Ni16Cr6Si7 G phase; r2SCAN; electrons per atom (filled shells, Cr 3d): 5.0; band centre from the Fermi level (filled shells, Cr 3d): -1.91 eV; electrons per atom (filled shells, Ni 3d): 8.9; band centre from the Fermi level (filled shells, Ni 3d): -2.38 eV; electrons per atom (filled shells, Si 3p): 3.2; band centre from the Fermi level (filled shells, Si 3p): -4.69 eV
BaPa2O6 [P-3m1]; r2SCAN + SOC; valence spin splitting: 0.00 meV; valence spin splitting coefficient α: 0.00 eV Å; conduction spin splitting: 0.00 meV; conduction spin splitting coefficient α: 0.00 eV Å
Au3Yb7 [P63mc, No. 186]; r2SCAN; volume: 28 Å³/atom; vs measured: volume = 30.34 Å³/atom (diffraction)
AlMoV2 [P42/mmc, No. 131]; r2SCAN; volume: 14 Å³/atom
Bi2AuPdBa [P21/m, No. 11]; r2SCAN+rVV10; mean Bader charge (Ba): 1.31 e; mean Bader charge (Pd): -0.69 e; mean Bader charge (Au): -0.65 e; mean Bader charge (Bi): 0.02 e
CoHf2 [Pnma, No. 62]; r2SCAN; electrons per atom (filled shells, Hf 5d): 3.1; band centre from the Fermi level (filled shells, Hf 5d): -2.13 eV; electrons per atom (filled shells, Co 3d): 7.9; band centre from the Fermi level (filled shells, Co 3d): -1.93 eV
Tm5CsTe8 [C2/m, No. 12]; r2SCAN+rVV10; hole mass (along b): 0.33 m_e; hole mass (at 4° from the normal to the bc plane): 0.42 m_e; hole mass (at 4° from c): 2.0 m_e
Ir2Ba2Si2B [C2/m, No. 12]; r2SCAN; electrons per atom (filled shells, Ba 5p): 6.0; band centre from the Fermi level (filled shells, Ba 5p): -13.75 eV; electrons per atom (filled shells, Ir 5d): 8.1; band centre from the Fermi level (filled shells, Ir 5d): -3.69 eV; electrons per atom (filled shells, Si 3p): 3.2; band centre from the Fermi level (filled shells, Si 3p): -3.09 eV